DFT results

Crystal  Space group  Functional  Calculated E_gap [eV]  expt.
NaAg2GeF8  P2/m  HSE06  1.3  -
ikaite (CaCO3·6H2O)  -  HSE06  7.0  -
cubic YbNi4Cd  #216  r²SCAN  0.0  -
NaCu3TiTe4  P-43m  r²SCAN+rVV10  1.3  -
tetragonal LaY3Cu4  #123  r²SCAN  0.0  -
monoclinic BiInS3  #11  GW (G0W0@r²SCAN)  2.1  BiInS3 (Pnma): band gap = 1.3 eV (film, 500 nm, optical absorption)
monoclinic Hf3Au2Zn4  #12  r²SCAN  0.0  -
tetragonal Y2TiPt4Al3  #115  r²SCAN  0.0  -